Al5P2As2Sb [No. 160] by GFN1-xTB (tight binding) (remark: without LO-TO splitting) -> top zone-centre optical mode 460 cm-1
stannite Cu2CdGeSe4 [No. 121], uniaxial strain ∥ [100]: +1.6% by BEEF-vdW (remark: without LO-TO splitting) -> top zone-centre optical mode 242 cm-1; vs expt.: unstrained Cu2CdGeSe4 (Pmn21): highest zone-centre phonon = 277 cm⁻¹ (powder, 295 K, micro-Raman)
CsLiCdO2 [No. 156] by MACE-MPA-0 (machine-learned potential) (remark: without LO-TO splitting) -> top zone-centre optical mode 459 cm-1
Rb2AuCl [R3m] by PBEsol (remark: without LO-TO splitting) -> top zone-centre optical mode 121 cm-1
VCr2 [No. 227] by r2SCAN (remark: without LO-TO splitting) -> top zone-centre optical mode 465 cm-1
Ba2GaAl [R3m], +1.5% biaxial strain in the (0001) plane by r2SCAN (remark: without LO-TO splitting) -> top zone-centre optical mode 282 cm-1
SrIrRhO6 [No. 149] by MACE-MPA-0 (machine-learned potential) (remark: without LO-TO splitting) -> top zone-centre optical mode 598 cm-1
AgLiCdO2 [No. 156] by PBEsol (remark: without LO-TO splitting) -> top zone-centre optical mode 473 cm-1
HfZrSnSe6 [No. 149], -1% (0001) biaxial strain by PET-OMat-S+D3(BJ) (machine-learned potential) (remark: without LO-TO splitting) -> top zone-centre optical mode 241 cm-1
elpasolite Cs2NaScBr6 by r2SCAN (remark: without LO-TO splitting) -> top zone-centre optical mode 241 cm-1
ordered Ge0.5Si2.5C [No. 156] by HSE06 (remark: without LO-TO splitting) -> top zone-centre optical mode 745 cm-1
Zr3Ti6CN2 [No. 12] by r2SCAN (remark: without LO-TO splitting) -> top zone-centre optical mode 653 cm-1
NaInSe2 [No. 164], -2% (0001) biaxial strain by r2SCAN (remark: without LO-TO splitting) -> top zone-centre optical mode 221 cm-1
Ta2MnFeRu4 [No. 139] by PBEsol (remark: without LO-TO splitting) -> top zone-centre optical mode 257 cm-1
NiSi2 [Fm-3m] by vdW-DF3-opt2 (remark: without LO-TO splitting) -> top zone-centre optical mode 323 cm-1
MgZn3Se2Te2 [No. 156] by r2SCAN (remark: without LO-TO splitting) -> top zone-centre optical mode 305 cm-1
HfGe2TiO8 [No. 44] by r2SCAN (remark: without LO-TO splitting) -> top zone-centre optical mode 848 cm-1
α-SrSiO3 [C2/c], +1.2% biaxial strain in the (001) plane by PBEsol (remark: without LO-TO splitting) -> top zone-centre optical mode 1118 cm-1
rhombohedral Sb by LDA (remark: without LO-TO splitting) -> top zone-centre optical mode 148 cm-1; vs expt.: highest zone-centre phonon = 150.8 cm⁻¹ (single crystal, 290 K, femtosecond pump-probe reflectivity)
Pb5Au2O8 [I4/mmm] by r2SCAN (remark: without LO-TO splitting) -> top zone-centre optical mode 533 cm-1
TaNb2MoP4 [No. 156] by PBEsol (remark: without LO-TO splitting) -> top zone-centre optical mode 423 cm-1
Cd8SeTe7 [P-4m2] by r2SCAN (remark: without LO-TO splitting) -> top zone-centre optical mode 166 cm-1
Ga6AsSb5 [Pmm2] by r2SCAN (remark: without LO-TO splitting) -> top zone-centre optical mode 246 cm-1
δ-Pd2Al3, at p = 3 GPa by PBEsol (remark: without LO-TO splitting) -> top zone-centre optical mode 353 cm-1
MgBeZn4Te6 [No. 156] by PBEsol (remark: without LO-TO splitting) -> top zone-centre optical mode 468 cm-1
β-WSi2, uniaxial strain ∥ [1-100]: +0.5% by r2SCAN (remark: without LO-TO splitting) -> top zone-centre optical mode 423 cm-1; vs expt.: WSi2 (I4/mmm): highest zone-centre phonon = 450 cm⁻¹ (film, Raman scattering)
Sr2Bi2O7 [No. 74], +1% (010) biaxial strain, out-of-plane dimension fixed by PBEsol (remark: without LO-TO splitting) -> top zone-centre optical mode 636 cm-1
Ba2CN2O [R-3m] by PBEsol (remark: without LO-TO splitting) -> top zone-centre optical mode 2106 cm-1
HfTiNbC3 [No. 107] by PBEsol (remark: without LO-TO splitting) -> top zone-centre optical mode 697 cm-1
CsInS2 [No. 119] by WC (remark: without LO-TO splitting) -> top zone-centre optical mode 290 cm-1
BaAl2S4 [No. 97] by LDA (remark: without LO-TO splitting) -> top zone-centre optical mode 511 cm-1
SnGe4C [No. 44], at p = 3 GPa by PBEsol (remark: without LO-TO splitting) -> top zone-centre optical mode 521 cm-1